Calculated properties

osarsite (OsAsS)
functional: r²SCAN
bulk modulus: 184 GPa

Co2GeP [Pmn21]
functional: r²SCAN
net magnetic moment: 0.00 μB per atom

rhombohedral bismuth telluride, spin polarization neglected
functional: rev-vdW-DF2
calculated band gap: 0.28 eV
experiment: Bi2Te3 (tellurobismuthite, R-3m): band gap = 0.15 eV

Dy3Ir7B2 [R-3m, rhombohedral]
functional: r²SCAN
bulk modulus: 230 GPa

SrZn(CO3)2 [R-3, rhombohedral]
functional: HSE06
calculated least direct gap: 6.80 eV
calculated band gap with spin-orbit coupling: 6.09 eV

wurtzite MnO [P63mc]
functional: r²SCAN
density: 4.58 g/cm³
energy above competing phases: 8 meV/atom
cohesive energy: 4.94 eV/atom
experiment: MnO (Fm-3m): density = 5.44 g/cm³ (given as specific gravity), cohesive energy = 219 kcal/mol (six-coordinate structure)

AlPSe2S2 [P222, orthorhombic]
functional: HSE06
volume: 34.0 Å³ per atom

Mg3Ni3MnO8 [C2/m, monoclinic]
functional: r2SCAN+U
largest atomic moment: 2.65 μB
magnetisation: 0.08 T
lead of parallel spins over the best other order: -64 meV per magnetic atom

Li3RhAl4(211) surface [Im-3m, cubic]
functional: r²SCAN
work function: 3.54 eV

Si2BP [P222_1, orthorhombic]
functional: HSE06
calculated least direct gap: 0.51 eV

Y4Al4O11 [P1, triclinic]
functional: r²SCAN
net magnetic moment: 0.00 μB per atom

AgGaTe2 (silver gallium telluride) [I-42d, tetragonal]
functional: HSE06
calculated least direct gap: 1.25 eV
calculated band gap with spin-orbit coupling: 1.02 eV
experiment: band gap = 1.32 eV, band gap = 1.32 eV (chalcopyrite, direct)

TlSe-type thallium indium disulfide
functional: r²SCAN
volume: 26.1 Å³ per atom
experiment: TlInS2 (P63/mmc): volume = 23.63 Å³/atom (diffraction)

Na2Al2TeS3 [Fmm2, orthorhombic]
functional: the RPA on the volume (on PBEsol's orbitals)
volume by the RPA: 22.76 Å³ per atom

LiWRu2(331) surface [Fm-3m, cubic]
functional: r²SCAN
surface energy: 2.66 J/m²

Ba2SeO5 [I4mm]
functional: r²SCAN
net magnetic moment: 0.00 μB per atom

ScSb5O9 [Cm, monoclinic]
functional: G₀W₀@r2SCAN (with r2SCAN's spin-orbit coupling added)
calculated least direct gap by G0W0 with spin-orbit coupling: 4.00 eV
calculated excess of the least direct gap over the band gap by G0W0 with spin-orbit coupling: 0.26 eV

P2Te3 [C2/m]
functional: r2SCAN+rVV10
net magnetic moment: 0.00 μB per atom

alpha-dicobalt silicide
functional: PBEsol+DMFT at 600 K with a fixed double counting, paramagnetic
paramagnet's gap by DMFT: 0.0 eV
mass enhancement by DMFT: 1.58
electronic heat capacity coefficient γ by DMFT, per formula unit: 14.4 mJ/(mol K²)
largest instantaneous local moment along one axis by DMFT: 1.41 μB
paramagnet's largest lasting local moment along one axis by DMFT: 0.29 μB
experiment: band gap = 0 eV (metallic, no gap)

B1 barium oxide
functional: AFQMC on cohesion (with the RPA's size correction)
cohesive energy by AFQMC: 5.11 eV per atom
share of the cohesive energy that comes from correlation: 40 %
experiment: cohesive energy = 983 kJ/mol (298.15 K, enthalpy of atomisation at 298 K)

CrB-type strontium monosilicide
functional: r²SCAN
volume: 27.7 Å³ per atom
experiment: volume = 27.64 Å³/atom (diffraction)

La3YO6 [R-3, rhombohedral]
functional: diffusion Monte Carlo on cohesion (with LDA's fixed nodes, against r2SCAN)
correction by diffusion Monte Carlo to the cohesive energy: 0.21 eV per atom

TiSn2O6(110) surface [P4_2/mnm, tetragonal]
functional: r²SCAN
surface energy: 1.04 J/m²

nchwaningite (Mn2SiO3(OH)2·H2O)
functional: derived from the RPA on the spins' coupling (on r2SCAN+U's orbitals)
lead of the best antiparallel order over parallel spins by the RPA: 17 meV per magnetic atom

ZnAlAsS [R3m, rhombohedral]
functional: r²SCAN
formation energy: -0.80 eV per atom

BaDy2NiO5 [Immm, orthorhombic]
functional: r2SCAN+U
remark: 4f levels left out
calculated least direct gap: 2.93 eV

Sr2CaP4(111) surface [Fdd2, orthorhombic]
functional: r²SCAN
surface energy: 0.63 J/m²

CsBaF3 [R3c, rhombohedral]
functional: r2SCAN+rVV10
net magnetic moment: 0.00 μB per atom

half-Heusler ZrPdPb [F-43m, cubic]
functional: r2SCANh
calculated band gap: 0.75 eV

MgVF5 [C2/c, monoclinic]
functional: r2SCAN+U
density: 3.30 g/cm³
energy above competing phases: 91 meV/atom

Ba5SrO6 [C2/m, monoclinic]
functional: r²SCAN
shear modulus: 39 GPa
Young's modulus: 101 GPa

MnRuAs [P-62m, hexagonal]
functional: r²SCAN
bulk modulus: 172 GPa